Simulation summary

## ordered GaTe₀.₅Se₀.₅ (space group P2/m, no. 10)
HSE06+D3 results
atomic volume: 28.2 Å³ per atom

## Ta3Ti2Tl3 (space group Amm2)
GGA-PBEsol results
atomic volume: 18.7 Å³ per atom

## Ca-Cu-Sn compound CaCuSn (space group P4/nmm, no. 129)
PET-OMat-S (machine-learned potential) results
atomic volume: 23.5 Å³ per atom

## Ca-La-Pd-Cu compound CaLaPdCu (space group Pm, no. 6)
r²SCAN+SOC results
atomic volume: 24.5 Å³ per atom

## lead metaantimonate (PbSb₂O₆) (space group P-31m, no. 162)
AM05 results
atomic volume: 14.9 Å³ per atom
measured: volume = 14.49 Å³/atom (diffraction)

## Zr-Sc-Ir-Co compound ZrSc₂Ir₆Co₃ (space group C2/m, no. 12)
PET-OMat-S (machine-learned potential) results
atomic volume: 14.6 Å³ per atom

## Y₃RhAl₃Ge₂ (yttrium rhodium aluminum germanide) (space group P-62m, no. 189)
PET-OMAD-S (machine-learned potential) results
atomic volume: 19.2 Å³ per atom

## W-Ni-Pt-Cu compound WNi₃Pt₃Cu₅ (space group Cm, no. 8)
SevenNet-l3i5 (machine-learned potential) results
atomic volume: 13.0 Å³ per atom